Simulation summary

alpha′-NaV2O5, r2SCAN+U relaxed structure / r2SCAN+U with independent particles and G0W0's gap / electronic permittivity 5.76; vs lab value: electronic permittivity = 3.9 (single crystal, along c, 300 K, oscillator fit to infrared reflectivity)
NaBrO3 (sodium bromate) (P213, No. 198) / GGA-PBEsol / electronic permittivity 2.86
EuWO4 (europium(II) tungstate) (I41/a, No. 88) / HSE06 hybrid DFT / electronic permittivity 3.70; vs lab value: electronic permittivity = 3.24 (scheelite type)
cubic BAs (F-43m) / r2SCAN meta-GGA / electronic permittivity 9.30